First-principles data

Compound & Space group & System & Theory & Remark & Result & experiment \\
\hline
NiPtAgW & I$\bar{4}$m2 & - & optB86b-vdW & - & N(E) within ~0.2 eV of E$_F$ 0.853 states/eV per atom; Fermi-surface average of v$_F$ 2.624 10⁵ m/s & - \\
WMoN & C2/m & - & r2SCAN meta-GGA & - & λ 0.649; electronic MFP λ$_e$ (T = 300 K) 3.385 nm & - \\
Ge$_2$SSe$_2$Te & P3m1 & - & optB86b-vdW & - & cell volume per atom 23.4 Å^3/atom & - \\
Cs$_3$SO$_4$Cl & P$\bar{4}$3m & - & HSE06 hybrid DFT & without LO-TO splitting & highest phonon wavenumber at q = 0 (without LO–TO splitting) 1084 1/cm & - \\
Au$_2$RbCs$_5$Br$_4$ & C2 & - & MACE-MPA-0 (machine-learned potential) & - & arithmetic mean of the Voigt and Reuss shear moduli 4.66 GPa; Young's modulus (Voigt–Reuss–Hill average) 11.99 GPa; maximum zone-centre phonon frequency ω$_{max}$ of the modelled cell 82.93 1/cm; ΔE$_{mix}$ vs. Immm Rb$_3$AuBr$_2$ and Immm Cs$_3$AuBr$_2$ 1.551 meV/atom; ν$_{VRH}$ 0.286; polycrystalline longitudinal elastic wave velocity v$_l$ 1.918 km s⁻¹ & - \\
ilmenite-type ZnGeO$_3$ & - & +3% (11$\bar{2}$0) biaxial strain & RS-DDH & - & theoretical smallest direct gap 4.906 eV & - \\
Co$_2$IrTi$_3$ & P4/mmm & - & r2SCAN meta-GGA & - & N(E) within ~0.2 eV of E$_F$ 0.676 states/eV per atom; spin polarisation near the Fermi level 65.18 %; highest spin moment of any atom 1.514 Bohr magnetons & - \\
CsCl-type BaTe & - & external pressure of 1.5 GPa & r²SCANh & - & theoretical band-gap energy 1.56 eV & - \\
NbTa$_2$GeSi$_5$ & C2 & - & DFT-LDA & doubtful: it includes the strain energy of another functional's geometry & formation enthalpy -0.53 eV/atom & - \\
HfCdN$_2$ & R$\bar{3}$m & (0001) in-plane biaxial strain of +1.6%, no out-of-plane cell relaxation & DFT (PBEsol) & without LO-TO splitting & highest phonon wavenumber at q = 0 (without LO–TO splitting) 572 1/cm & - \\
GeHf3C3Sn & Pmm2 & - & r²SCAN+rVV10 & - & wavenumber of the lowest-lying optical phonon at the Brillouin zone centre (negative if imaginary) 35.81 1/cm & - \\
IrLa$_2$ & Pnnm & - & WC & - & N(E) within ~0.4 eV of E$_F$ 0.886 states/eV per atom & - \\
SrO$_3$ & Aea2 & - & r2SCAN meta-GGA & - & cell volume per atom 14.2 Å^3/atom & - \\
NbZnLaCaO$_6$ & P1 & - & HSE06 hybrid DFT & - & cell volume per atom 12.5 Å^3/atom & - \\
GaCu$_2$Ag & P$\bar{6}$m2 & - & PET-OMAD-S (machine-learned potential) & - & bulk modulus 121 GPa & - \\
LaY3Fe4C4 & I4mm & - & MACE-MPA-0 (machine-learned potential) & - & cell volume per atom 14.7 Å^3/atom & - \\
MgRaPH & P3m1 & - & mTASK & - & electron effective mass 0.45 m₀ & - \\
AuTi$_2$B$_2$ & Cmmm & - & RPA@r²SCAN & - & formation enthalpy -0.74 eV/atom & - \\
Al$_3$PdSr & I4mm & +3.38% [001]/[110] shear strain & DFT-LDA & - & theoretical band-gap energy 0.00 eV & - \\
LiO & P4$_2$/mnm & external pressure of 12 GPa & DFT-LDA & - & cell volume per atom 7.4 Å^3/atom & LiO (P63/mmc) at ambient pressure: volume = 8.37 Å³/atom (diffraction) \\
TiNa$_2$Rb$_2$Se$_4$ & C222 & - & r2SCAN meta-GGA & - & formation enthalpy -1.39 eV/atom & - \\
K$_3$RbFr$_2$H$_6$ & Cm & - & DFT (PBEsol) & - & wavenumber of the lowest-lying optical phonon at the Brillouin zone centre (negative if imaginary) 30.37 1/cm; mean clamped-ion dielectric constant 3.257; zero-frequency electronic refractive index (directional average) 1.805 & - \\
BaSbSi & P$\bar{6}$m2 & - & DFT (PBEsol) & - & wavenumber of the lowest-lying optical phonon at the Brillouin zone centre (negative if imaginary) 78.62 1/cm & - \\
CV2 & P-3m1 & +2% uniaxial strain along [0001] & HSE06 hybrid DFT & - & cell volume per atom 10.6 Å^3/atom & unstrained CV2 (Pbcn): volume = 10.99 Å³/atom (diffraction) \\